## β-FeSi<sub>2</sub>
r2SCAN results
shear modulus (VRH average): 147.3 GPa
E<sub>VRH</sub>: 353.9 GPa
ν (Hill average): 0.201
longitudinal wave velocity of the polycrystalline aggregate: 8.807 km/s
transverse elastic wave velocity in the polycrystal: 5.388 km/s
experimental value: Young's modulus = 205 GPa

## Na<sub>3</sub>Mn<sub>2</sub>BiO<sub>6</sub> (C2, no. 5)
r2SCAN results
remark: doubtful
harmonic average of the effective mass of holes over crystal directions: 1.926 m₀

## MnCrB<sub>4</sub> (P6/mmm, no. 191)
PBEsol+DMFT results
theoretical band gap: 0.00 eV

## Na<sub>2</sub>H<sub>4</sub>InO<sub>4</sub>F (P4/nmm, no. 129)
SCAN results
remark: doubtful
harmonic average of the effective mass of holes over crystal directions: 4.934 m₀

## HfIrAg (Cmcm, no. 63)
PBEsol results
B<sub>0</sub>: 185 GPa

## MnTe (I4/m, no. 87), lattice fixed to that of NiTe
HSE06 results
total magnetic moment per atom: 2.12 μB per atom

## MgCdSeTe (R3m, no. 160), (10-10) biaxial strain, ε = -1%
PBEsol results
lowest Γ-point phonon frequency excluding acoustic modes (imaginary reported as negative): 35.52 cm-1

## N (P6<sub>3</sub>/mmc, no. 194), (0001) biaxial strain, ε = +2%
r2SCAN+D3(BJ) results
CBM effective mass: 1.67 m₀

## Li<sub>2</sub>HPS<sub>4</sub> (P1, no. 1), uniaxially strained by -1% along [100]
r2SCAN results
strain energy E<sub>s</sub>: 0.179 meV atom⁻¹
stress along the uniaxial loading direction (positive for tension): -0.269 GPa

## UPtGa<sub>5</sub> (P4/mmm, no. 123)
r2SCAN results
remark: doubtful
largest local spin magnetic moment μ<sub>spin</sub>: 1.215 μ_B
experimental value: ordered moment = 0.24 μB (for U, neutron diffraction)

## C2H6Cl5SeTa (Cmc21), -2% biaxial strain in the (001) plane
HSE06+D3 results
lattice parameter along the a axis: 8.005 Å
b lattice parameter: 11.86 Å
unit cell dimension c: 11.17 Å
ρ: 2.926 g/cm3
average nearest-neighbour interatomic distance: 1.632 Å
minimum first-shell distance around Cl: 2.287 Å

## hcp Ru (P63/mmc)
EAM (force field) results
mean atomic volume: 13.6 Å³ per atom
experimental value: volume = 13.57 Å³/atom (diffraction)

## HfNbF6 (P4/mmm), P4/mmm order with 33% unlike pairs
r2SCAN results
mean density of states in a window of roughly ±0.4 eV centred on E<sub>F</sub>: 0.675 states/eV per atom

## Li<sub>5</sub>CuO<sub>2</sub>Te (P4/mmm, no. 123)
MACE-MPA-0 (machine-learned potential) results
mean atomic volume: 15.2 Å³ per atom

## Hf<sub>3</sub>Sc<sub>3</sub>Ru<sub>4</sub>Ir<sub>2</sub> (P4/mmm, no. 123)
r2SCAN results
mean atomic volume: 16.7 Å³ per atom

## KLiZnO2 (C2/m)
PBEsol results
mean atomic volume: 12.7 Å³ per atom

## LiTlO (Pmmn)
r2SCAN+D3(BJ) results
mean atomic volume: 16.3 Å³ per atom

## InV4NiSe8 (F-43m)
PET-OMat-S (machine-learned potential) results
remark: without LO-TO splitting
highest phonon wavenumber at q = 0 (without LO–TO splitting): 293 cm-1

## Mn2CoAl3 (P4/mmm), -3% biaxial strain in the (001) plane
PBEsol results
strain energy E<sub>s</sub>: 16.36 meV atom⁻¹
average in-plane stress (tensile positive): -7.061 GPa

## SnAu<sub>2</sub>GeP<sub>4</sub> (I-42m, no. 121)
r2SCAN results
mean density of states in a window of roughly ±0.2 eV centred on E<sub>F</sub>: 0.371 states/eV per atom

## Sr<sub>2</sub>NiCu (P6<sub>3</sub>/mmc, no. 194)
PBEsol results
formation enthalpy: -0.05 eV atom⁻¹

## NbFe<sub>2</sub>Au<sub>8</sub> (C2/m, no. 12)
HSE06 results
theoretical band gap: 0.00 eV

## CaBr<sub>2</sub> (R-3m, no. 166)
rev-vdW-DF2 results
harmonic average of the effective mass of holes over crystal directions: 0.921 m₀

## CoNi5Al (I4mm)
EAM (force field) results
remark: doubtful: it relaxed to a cell whose proportions differ from the given one's by over 8%; without LO-TO splitting
highest phonon wavenumber at q = 0 (without LO–TO splitting): 304 cm-1